## 2H-WSSe, two-dimensional crystal, 4 ML
PET-OMat-S+D3(BJ) (machine-learned potential) results
cleavage energy Ecl: 0.59 J/m2

## PdTeSe (P3m1), (11-20) surface, 7.8 Å film
GGA-PBE results
remark: doubtful: it includes the strain energy of another functional's geometry
surface energy γ: 0.63 J/m2

## SnPbTl2Te4 (#12), (100) surface plane, thickness t = 22.2 Å
GGA-PBEsol results
mean density of states in a window of roughly ±0.2 eV centred on EF: 0.603 states/eV per atom

## InAlSc2O6 (#8)
TPSS results
remark: doubtful: it includes the strain energy of another functional's geometry
ΔH_mix relative to ScAlO3 (C2/m) and ScInO3 (C2/m): 52.05 meV/atom

## CuMgAs (#129)
GGA-PBEsol results
V/N: 16.3 Å^3/atom
observed: volume = 16.31 Å³/atom (diffraction)

## W2S3Se (#6), two-dimensional crystal, 2 ML
rev-vdW-DF2 results
computed band gap Eg: 1.23 eV

## Pb2SnSe3 (P-3m1), In substituting for Sn, 1 in 4
GGA-PBEsol results
remark: doubtful: it includes the strain energy of another functional's geometry
substitution energy: 0.27 eV

## Sn4Si3Ge5 (Cm)
GFN1-xTB (tight binding) results
longitudinal sound velocity vl (polycrystalline): 4.568 km s⁻¹
transverse wave speed cT in a polycrystalline solid: 2.291 km s⁻¹
elastic-constant Debye temperature TD: 257.8 K

## SiO2 (Ima2), neutral Si vacancy, 48-atom cell
HSE06@PBE results
computed width of the largest electronic gap close to EF: 3.551 eV
computed E_gap (HOMO-LUMO): 2.045 eV
total magnetic moment per cell: 4 μ_B
highest spin magnetic moment among all atomic sites: 0.560 μ_B
observed: undoped SiO2 (phase not stated): band gap = 9.0 eV (indirect)

## CoFeB2 (#31), (100) surface plane, thickness t = 7.5 Å
GGA-PBE results
mean nearest-neighbor separation: 1.939 Å
slab thickness between the outermost nuclei: 5.905 Å
shortest interatomic distance: 1.785 Å

## In3NPSb (#156), (11-20) surface plane, thickness t = 8.1 Å
WC results
VBM depth below vacuum: 4.53 eV

## ZnGeBr6 (#146), two-dimensional crystal, 1L
revPBE+D3 results
electron affinity χ: 5.46 eV

## PdAg3 (Pnnm), (100) surface, 7.5 Å film
GGA-PBE results
surface energy γ: 0.91 J/m2

## Mo2STe3 (#156), neutral S self-interstitial, simulation box of 24 atoms
rev-vdW-DF2 results
max. displacement of host atoms: 1.573 Å

## NbHf3C4 (#166), neutral Nb on the Hf site (site 1 of 2), simulation box of 32 atoms
GGA-PBE results
mean density of states in a window of roughly ±0.4 eV centred on EF: 0.241 states/eV per atom

## HfSiS (#129), (100) surface plane, thickness t = 7.0 Å
PET-OMat-S (machine-learned potential) results
surface energy γ: 1.49 J/m2

## MnP-type nickel germanide, (001) surface plane, thickness t = 11.5 Å
GGA-PBEsol results
mean nearest-neighbor separation: 2.330 Å
slab thickness between the outermost nuclei: 10.26 Å
shortest interatomic distance: 2.316 Å

## Ru (Fm-3m), neutral H interstitial, 27-atom cell, from the pure elements
SevenNet-0 (machine-learned potential) results
E_f: 1.00 eV

## ilmenite nickel titanate, (0001) surface plane, thickness t = 18.4 Å
PBEsol+U results
VBM depth below vacuum: 7.76 eV

## tantalum arsenide (#187), neutral N in an interstitial position, simulation box of 36 atoms
rev-vdW-DF2 results
mean density of states in a window of roughly ±0.4 eV centred on EF: 0.212 states/eV per atom

## rock-salt tin selenide
GGA-PBEsol results
E_form: -0.45 eV atom⁻¹
observed: SnSe (Pnma): formation enthalpy = -88.7 kJ/mol, or -0.46 eV/atom (298.15 K)

## Ga2Al4SbPAs4 (C222)
r²SCAN results
hole eff. mass (directional harmonic avg.): 0.237 m_e

## Ba2SrPt3Sb3 (R32), (10-10) surface, 4.5 Å film
r²SCAN results
electron work function: 3.15 eV

## InAl2N3 (Cm)
GGA-PBE results
electron band mass: 0.23 m_e